[r2SCAN] BaCrSe3 in P21: enthalpy of formation = -1.37 eV per atom
[HSE06] HgSbI in Imma, No. 74: theoretical band-gap energy = 0.05 eV
[optB86b-vdW] PrHCl2 in P63/mmc, No. 194: volume per atom = 21.8 A^3/atom
[r2SCAN] Rb2PdH2 in I4/mmm: volume per atom = 23.7 A^3/atom
[r2SCAN] Fr5Cu4O7(O2) in P1, No. 1 (remark: the magnetic order is undecided): largest site-resolved magnetic moment = 0.28 μB, saturation magnetization = 0.03 T, absolute value of the spin polarization at E_F = 95 %, min(E_non-FM) − E_FM = 0.0 meV per magnetic atom
[PBEsol] LiCu5Si2 in P4/mmm, No. 123: density = 6.87 g/cc, electronic density of states at the Fermi level N(E_F) = 0.22 per eV per atom
[r²SCAN+U] AlCrV2O6 in R3, No. 146: magnetic moment per atom = 0.10 μ_B/atom
[HSE06] Ca2TiReO6 in P21/c, No. 14: bandgap calculated with the HSE06 hybrid functional = 1.43 eV
[r2SCAN] Mo2CH in R-3m, No. 166: theoretical band-gap energy = 0.00 eV
[r2SCAN] LiMgH3 in R-3: magnetic moment per atom = 0.00 μ_B/atom
[r2SCAN] LiAu2Sn in P63/mmc, No. 194: theoretical band-gap energy = 0.00 eV
[r2SCAN] Mn8Ir2Pt7Ga2 in I4mm, No. 107: density = 13.58 g/cc, cohesion energy = 5.12 eV per atom, electronic density of states at the Fermi level N(E_F) = 0.451 per eV per atom
[PBE] TaPtSi in Pnma: volume per atom = 15.4 A^3/atom
[r2SCAN] Mn3FeSb4 in C2/m, No. 12: magnetic moment per atom = 1.72 μ_B/atom
[HSE06] Tl2Zr(BO3)2 in R-3m, No. 166: theoretical smallest valence-to-conduction band separation at the same k-point = 4.78 eV
[r²SCAN+rVV10] YCrS3 in Pnma: volume per atom = 18.8 A^3/atom
[GW (G0W0 from r²SCAN)] RbAs in P21/c, No. 14, start: r²SCAN: theoretical band-gap energy = 1.69 eV
[r2SCAN] ZrTiNi6 in P63/mmc, No. 194: enthalpy of formation = -0.42 eV per atom
[r2SCAN] CoReO4I in R3m, No. 160: enthalpy of formation = -1.31 eV per atom
[HSE06] Sb2SeS2 in Cm: theoretical band-gap energy = 1.50 eV; vs experiment: Sb2SeS2 (alloy, Pnma): band gap = 1.42 eV (film, optical transmission)
[HSE06] zircon-type LuPO4: theoretical band-gap energy = 8.10 eV; vs experiment: optical gap = 8.6 eV (host exciton creation energy)
[r2SCAN] CsNa2Mn3As3 in P4/nmm: volume per atom = 23.5 A^3/atom
[r2SCAN] LaNiRuSi2 in I-4m2: volume per atom = 17.1 A^3/atom
[r2SCAN] Sr2NbMoO6 in P4/mbm, No. 127: largest site-resolved magnetic moment = 1.03 μB, saturation magnetization = 0.00 T, absolute value of the spin polarization at E_F = 0.0 %, min(E_non-FM) − E_FM = -265 meV per magnetic atom